First-principles data

MoSTe (P-3m1), sheet, 5 layers by optB86b-vdW (remark: doubtful) => VBM depth below vacuum 3.8 eV
LuNbO4 (I4_1/amd), (110)-oriented surface, 7.6 Å film by HSE06@PBE => VBM depth below vacuum 8.7 eV
KF (Fm-3m), (001)-oriented surface, 5.3 Å film by PBEsol => VBM depth below vacuum 6.0 eV [measured: KF (Fm-3m): ionisation energy 10.44 eV (photoelectric threshold)]
CdPbO2 (P21/m), (010) surface, 8.0 Å film by HSE06@PBE => VBM depth below vacuum 6.0 eV
GeBi2Te4 (R3m), sheet, 1 layer by r2SCAN+rVV10 (remark: doubtful) => VBM depth below vacuum 5.5 eV
GaP, (110)-oriented surface, 9.7 Å film by r2SCAN => VBM depth below vacuum 5.6 eV [measured: ionisation energy 6.01 eV ((110) face)]
Al6Te2SSe3, sheet by HSEsol (remark: doubtful) => VBM depth below vacuum 6.2 eV
InAlN2 (I-42d), (110)-oriented surface, 10.1 Å film by PBE => VBM depth below vacuum 5.3 eV
alpha-quartz SiO2, (0001)-oriented surface, 9.1 Å film by RPBE => VBM depth below vacuum 8.0 eV [measured: SiO2 (amorphous): ionisation energy 9.4 eV]
Te2GeO6 (P21/c), (010) surface, 13.8 Å film by revPBE+D3(BJ) => VBM depth below vacuum 6.6 eV
In2PAs (R3m), (11-20)-oriented surface, 6.4 Å film by LDA => VBM depth below vacuum 5.2 eV
MoSeTe (P-3m1), sheet, 3 layers by vdW-DF-cx (remark: doubtful) => VBM depth below vacuum 5.0 eV
wolframite-type MgWO4 (P2/c), (001)-oriented surface, 4.9 Å film by PBEsol => VBM depth below vacuum 7.8 eV
Sc2TaNbO8 (Cmmm), (010) surface, 10.4 Å film by r2SCAN+D3(BJ)-ATM => VBM depth below vacuum 7.3 eV
karrooite (MgTi2O5) (Cmcm), (001) surface, 5.1 Å film by PBE => VBM depth below vacuum 6.0 eV
rhombohedral LiNbO3 (R3c), (11-20)-oriented surface, 5.1 Å film by r2SCAN+rVV10 => VBM depth below vacuum 6.6 eV
α-ThSiO4, (110)-oriented surface, 12.6 Å film by vdW-DF-cx => VBM depth below vacuum 7.1 eV
4H-ZnS, (10-10)-oriented surface, 13.3 Å film by PBE => VBM depth below vacuum 5.8 eV [measured: ZnS (phase not stated): ionisation energy 7.6 eV]
Na2PtH6 (Fm-3m), (110)-oriented surface, 7.7 Å film by LDA => VBM depth below vacuum 6.3 eV
chalcopyrite ZnGeP2 (I-42d), (110)-oriented surface, 5.8 Å film by PBE => VBM depth below vacuum 5.4 eV
antifluorite Na2Se (Fm-3m), (110)-oriented surface, 19.4 Å film by HSE06@PBE => VBM depth below vacuum 5.3 eV
InAlPAs (R3m), (11-20)-oriented surface, 6.1 Å film by PBE+rVV10L => VBM depth below vacuum 5.3 eV
GaAlB2N4 (Cm), (010)-oriented surface, 5.7 Å film by PBE => VBM depth below vacuum 5.4 eV
In5AlTe6, sheet by AM05 (remark: doubtful) => VBM depth below vacuum 5.2 eV